Calculated properties

Crystal, Space group, System, Functional, Result, experimental value
NaCl-type tin monoselenide, -, "(001) surface, d_slab = 6.0 Å", LAK, ionization energy 4.27 eV, "SnSe (orthorhombic (GeS-type, Pnma)): ionisation energy = 4.92 eV ((100) face, XPS secondary cut-off)"
Mg2Zn2SSe3, P3m1, "P substituting for S, 1 in 4", SevenNet-l3i5 (machine-learned potential), substitution energy 2.28 eV, -
MnNiAl2, P4/mmm, "(110) surface, 7.8 Å film", DFT (PBE), net moment 0.63 μB/atom, -
monoclinic ordered ZnIn0.5Al1.5O4, No. 8, "substitutional copper on the zinc site (CuZn) (site 2 of 2), substituted fraction x = 1/4", DFT (PBE), net spin moment of the cell 1 μB; largest spin moment on one atom 0.570 μB, -